First-principles data

Crystal; Symmetry; System; Theory; Remark; Result; experiment
Fe3 Pt2; #139; -; PBE; -; "density of states within about 0.2 eV of the Fermi level 0.783 states/eV per atom; spin polarisation near the Fermi level -48.48 %; largest spin moment on one atom 2.886 μB"; -
Mo2 S6 V1; -; two-dimensional crystal; revPBE; -; work function 5.50 eV; -
BaSrZr2O6; I-42m; -; LDA; doubtful: it includes the strain energy of another functional's geometry; formation energy -3.70 eV per atom; -
C1 Ge2 Si2 Sn1; #44; -; PBEsol; -; longest distance from Sn to its first shell of neighbours 2.262 Å; -
simple cubic silicon; -; under 2.5 GPa; PBEsol; -; volume 15.5 Å³ per atom; Si (Fd-3m) at ambient pressure: volume 20.02 Å³/atom (diffraction)
silica (SiO2); #70; -; LDA; -; computed smallest direct gap 7.170 eV; SiO2 (P42/mnm): optical gap 8.75 eV (single crystal, 290 K, optical absorption threshold)
Mo4S3Se5; P3m1; -; PBE+D3(BJ); -; formation energy -0.80 eV per atom; -
anatase TiO2; I41/amd; -3% biaxial strain in the (110) plane; r2SCAN+rVV10; -; electron effective mass 0.58 electron masses; unstrained TiO2 (anatase, I41/amd): electron mass 1 m_e (smallest effective mass, slightly oxygen-deficient)
rocksalt yttrium bismuthide; #225; -; PBE+SOC; -; computed band gap 0.00 eV; band gap 0 eV (metallic, no gap)
Li2BaTa2O7; I4/mmm; +1.5% uniaxial strain along [110], other dimensions held; PBEsol; -; computed smallest direct gap 2.444 eV; -
Cs1 Cu2 I3; #63; +2.25% isotropic strain within the (010) plane; r2SCAN; -; electron effective mass 0.28 electron masses; -
Al2 O6 Sn1 Sr1; #121; -; PBE; -; computed smallest direct gap 1.020 eV; -
lanthanum yttrium oxide (LaYO3); #12; -1% isotropic strain within the (001) plane; mBJ; -; computed smallest direct gap 4.874 eV; -
BST50 (BaSrTi2O6); #123; -1.2% isotropic strain within the (100) plane; revPBE; -; electron effective mass 0.59 electron masses; -
Hf1 Se4 Zr1; #14; -; optB88-vdW; doubtful: it includes the strain energy of another functional's geometry; energy relative to the R-3m structure -210.8 meV/atom; -
Li5 O5 Sb1; #12; ε_[001] = +3%, uniaxial; PBEsol; -; static dielectric constant 13.7; -
Tl2SeBr6; Fm-3m; on the lattice of K2SeBr6; LDA; -; computed smallest direct gap 1.882 eV; -
HfWO5; I4mm; -; r2SCAN; -; "density 5.467 g/cm³; mean distance to the nearest neighbour 1.862 Å; lattice constant a 5.284 Å; lattice constant c 9.623 Å; mean distance from the Hf site to its 5 nearest neighbours 2.010 Å"; -
MgCdZn2S4; P3m1; -; PBEsol; -; bulk modulus 67 GPa; -
wurtzite aluminum nitride; #186; -1% isotropic strain within the (0001) plane; PBEsol; -; "energy relative to the unstrained cell 3.117 meV/atom; mean in-plane stress, positive in tension -4.727 GPa"; -
rutile-type calcium bromide; -; ε_[110] = +1%, uniaxial; PBEsol; -; "hole mass (harmonic mean over directions) 1.640 m_e; energy relative to the unstrained cell 0.421 meV/atom; uniaxial stress, positive in tension 0.456 GPa"; -
Ge1 O2 Sn1; #8; -; rev-vdW-DF2; -; hole mass (harmonic mean over directions) 1.093 m_e; -
Al1 As1 Ga1 N1; #24; -; PET-OMat-S (machine-learned potential); -; lowest optical phonon at the zone centre (negative if imaginary) 111.8 cm⁻¹; -
Fe4 Li1 Na3 Se8; #1; -; HSE06; -; computed band gap 2.18 eV; -
karrooite (magnesium dititanate); #63; under 3 GPa; PBEsol; -; "longest distance from O to its first shell of neighbours 2.181 Å; change in volume -1.687 %"; -
HfPtS2Se2; P-3m1; -; PBE+D3(BJ); -; "density 7.959 g/cm³; mean distance to the nearest neighbour 2.527 Å; lattice constant a 3.626 Å; lattice constant c 10.91 Å; mean distance from the Hf site to its 6 nearest neighbours 2.650 Å"; -
Hf1 S4 Sn1; -; two-dimensional crystal; HSEsol; -; ionization energy 7.28 eV; -
Al5 Ta3; #47; +2.4% (010) biaxial strain, out-of-plane dimension fixed; r2SCAN; -; "mean distance to the nearest neighbour 2.810 Å; shortest distance from Al to its first shell of neighbours 2.783 Å; longest distance from Al to its first shell of neighbours 3.034 Å"; -
MnS2; Pa-3; -; PBE; -; "density of states within about 0.4 eV of the Fermi level 0.534 states/eV per atom; spin polarisation near the Fermi level -94.39 %; largest spin moment on one atom 1.073 μB"; MnS2 (pyrite, Pa-3): ordered moment 5 μB (for Mn)
B2 CaCd; #221; -; PBEsol; -; "density of states within about 0.2 eV of the Fermi level 0.674 states/eV per atom; mean Fermi velocity 6.916 10⁵ m/s"; -
Ge2 Si1 Sn1; #156; -; PBE; -; "lattice constant a 4.157 Å; lattice constant c 6.894 Å; density 4.700 g/cm³; mean distance to the nearest neighbour 2.497 Å"; -
CrB-type strontium monosilicide; -; -; r2SCAN; -; volume 27.7 Å³ per atom; volume 27.64 Å³/atom (diffraction)